| Compound | Symmetry | System | Method | Remark | Result | measured |
|---|---|---|---|---|---|---|
| Ag2AuSn | Pmm2, No. 25 | - | PBE | - | E_f -0.06 eV/atom | - |
| MgHgS2 | P-4m2, No. 115 | - | PBEsol | doubtful | mean clamped-ion dielectric constant 6.443; directionally averaged long-wavelength refractive index 2.538 | - |
| LiPdCoF6 | P42nm, No. 102 | - | PBE+U | - | net magnetization 0.22 μ_B/atom | - |
| ScGe2SbTe5 | P3m1, No. 156 | - | rev-vdW-DF2 | - | V/N 29.1 Å³ per atom | - |
| NbWO5 | I4mm, No. 107 | - | PBE | - | D(E) averaged from about 0.2 eV below to about 0.2 eV above E_F 0.278 states/eV per atom | - |
| Zr3TaSe8 | P2/m, No. 10 | - | SCAN | doubtful: it includes the strain energy of another functional's geometry | E_f -1.33 eV/atom | - |
| RbAgO | I4/mmm, No. 139 | lattice parameters set to CsAgO values | PBE+D3(BJ) | doubtful | m_h* (harmonic average over directions) 3.889 m_0 | - |
| RuCu3 | P4/mmm, No. 123 | - | LDA+SOC | - | D(E) averaged from about 0.2 eV below to about 0.2 eV above E_F 0.795 states/eV per atom; mean magnitude of the group velocity on the Fermi surface 4.202 10⁵ m/s | - |
| vacancy-ordered double perovskite Cs2SnCl6 | Fm-3m | +2.4% biaxial strain in the (001) plane, other dimensions held | PET-OMat-S (machine-learned potential) | - | strain-induced change in total energy 2.139 meV atom⁻¹; mean in-plane normal stress in the tension-positive convention 0.397 GPa | - |
| Al2AsSb | R3m, No. 160 | uniaxial [11-20] strain of +2% | GW (G₀W₀@PBE) | - | computed smallest valence-to-conduction band gap at the same k-point 1.115 eV | - |
| CsNiCl3 | P63/mmc | - | LDA | - | highest spin magnetic moment among all atomic sites 1.415 μB | ordered moment = 1 μB (hexagonal, for Ni, 1.6 K) |
| IrRhAl2 | P4/mmm, No. 123 | - | r²SCAN | - | length of lattice vector a 2.984 Å; cell parameter along the c axis 5.977 Å; D_calc 10.89 g/cc; mean distance to the closest neighbouring atom 2.581 Å; shortest center-to-vertex distance in the Ir coordination polyhedron 2.595 Å; longest center-to-vertex distance in the Ir coordination polyhedron 2.595 Å | - |
| Ce3Sn | Pm-3m, No. 221 | - | LDA | - | E_f -0.35 eV/atom | - |
| NbWMo2 | Fm-3m, No. 225 | - | PET-OMat-S (machine-learned potential) | without LO-TO splitting | top zone-centre optical mode 243 cm-1 | - |
| cobalt aluminide | P-3m1, No. 164 | - | PBEsol | - | V/N 12.8 Å³ per atom | - |
| silicon dioxide | P6222, No. 180 | - | PBE+D3(BJ) | without LO-TO splitting | top zone-centre optical mode 1156 cm-1 | SiO2 (P42/mnm): highest zone-centre phonon = 966.2 cm⁻¹ (Raman) |
| Ti5SiN8 | F-43m, No. 216 | (001)-plane biaxial strain: -2% | PET-MAD-S 1.6 (machine-learned potential) | - | V/N 10.2 Å³ per atom | - |
| Nb2AsP | Cm, No. 8 | - | WC | - | computed bandgap 0.00 eV | - |
| brookite TiO2 | Pbca | - | MACE-MPA-0 (machine-learned potential) | - | V/N 11.1 Å³ per atom | volume = 10.72 Å³/atom (diffraction) |
| Hf2ZrTi2S10 | - | isolated sheet, uniaxial strain ε_yy = -1%, y in-plane and ⊥ shortest lattice vector | PBEsol | - | electron affinity (EA) 5.57 eV | - |
| B2 ScPt | Pm-3m, No. 221 | - | PBE | - | D(E) averaged from about 0.2 eV below to about 0.2 eV above E_F 0.628 states/eV per atom; mean magnitude of the group velocity on the Fermi surface 6.873 10⁵ m/s; isotropic shear modulus μ (Hill approximation) 41.86 GPa; aggregate Young's modulus Y (VRH) 114.1 GPa; elastic stiffness c11 177.6 GPa; elastic stiffness c12 118.5 GPa | - |
| strontium hafnate | P4mm, No. 99 | at p = 10 GPa | GW (G₀W₀@PBE) | - | computed smallest valence-to-conduction band gap at the same k-point 5.933 eV | SrHfO3 (Pnma): band gap = 6.1 eV (film, spectroscopic ellipsometry) |
| SnSi3CGe3 | Cm | - | PBEsol | - | length of lattice vector a 7.678 Å; unit-cell edge length b 7.612 Å; cell parameter along the c axis 6.499 Å; D_calc 4.633 g/cc; mean distance to the closest neighbouring atom 2.142 Å; β angle of the conventional unit cell 125.2 degrees | - |
| Li3VO4 | Pmn21 | - | PET-OMat-S+D3(BJ) (machine-learned potential) | - | V/N 10.5 Å³ per atom | volume = 10.65 Å³/atom (diffraction) |